[DSH] Y2Si2Se7 in #12: computed min. direct gap = 2.204 eV
[DFT-HSE06] ordered BaSn0.5Ge0.5O3 in #4: computed bandgap energy = 4.48 eV
[MACE-MPA-0 (machine-learned potential)] TiSiC2 in #115, +2% uniaxial strain parallel to [001]: min. optical phonon freq. at Γ (imag. as negative) = 112.8 cm^-1
[PET-OMAD-S (machine-learned potential)] TiTa2C3 in C2/m: mean atomic volume = 10.6 Å3/atom
[DFT (LDA)] Nb2Si in #140: electronic DOS in a window of about ±0.2 eV centered on the Fermi energy = 0.700 states/eV per atom
[r²SCAN+D4] CsCl-type KH in Pm-3m: mean atomic volume = 18.8 Å3/atom [experimental value: KH (Fm-3m): volume = 23.15 Å³/atom (diffraction)]
[r²SCAN+SOC] In2GaAsBi2 in #119: E_form = -0.12 eV/atom
[DFT-HSE06] BaGeF4 in #123: computed bandgap energy = 4.42 eV
[DFT-r2SCAN] TaCu5 in #65: calculated density = 10.85 g/cm³, nearest-neighbor distance averaged over all atoms = 2.508 angstrom, cell length a = 3.947 angstrom, b lattice parameter = 11.06 angstrom, lattice parameter c = 3.495 angstrom, average of the 12 shortest interatomic distances from the Cu site = 2.622 angstrom
[DFT-r2SCAN] SrCaAuAl in #38: electronic DOS in a window of about ±0.2 eV centered on the Fermi energy = 0.805 states/eV per atom, average Fermi velocity = 4.344 10⁵ m/s, polarization-averaged intraband plasma energy = 4.309 eV, direction-averaged resistivity scaling figure of merit (ρ0λ) = 14.13 10⁻¹⁶ Ω m²
[optB86b-vdW] HfTiNbPd in Cmm2: electronic DOS in a window of about ±0.4 eV centered on the Fermi energy = 0.991 states/eV per atom
[DFT-PBEsol] Ag2ScSn in P4/mmm: resistivity ρ at 300 K = 15.8 μΩ-cm
[DFT-PBEsol] ScMo2Si2 in #127: electronic DOS in a window of about ±0.2 eV centered on the Fermi energy = 0.741 states/eV per atom, G_Hill = 102.6 GPa, Young's modulus (Voigt–Reuss–Hill average) = 259.8 GPa, C11 = 313.6 GPa, C12 = 100.9 GPa, C13 = 125.7 GPa
[DFT-HSE06] RhPdZnAl in #99, at 3 gigapascals: min. optical phonon freq. at Γ (imag. as negative) = 127.7 cm^-1
[DFT-r2SCAN] SnGeSi in #12, biaxial ε∥ = -1.6%, (100) plane: mean atomic volume = 24.9 Å3/atom
[DFT-PBEsol] Sn2Si2Ge in R3m, -2.4% uniaxial strain along [0001], other dimensions held (remark: without LO-TO splitting): highest Γ-point phonon frequency = 400 cm^-1